Simulation summary

formula	space group	case	theory	result	observed
WMo3O12	Pm	-	PBE0	theoretical minimum direct band gap 4.325 eV	-
B11 CuTi	-	-1.6% uniaxial strain along [100]	SevenNet-l3i5 (machine-learned potential)	atomic volume 14 Å^3/atom	unstrained CuTi (P4/nmm): volume 14.22 Å³/atom (diffraction)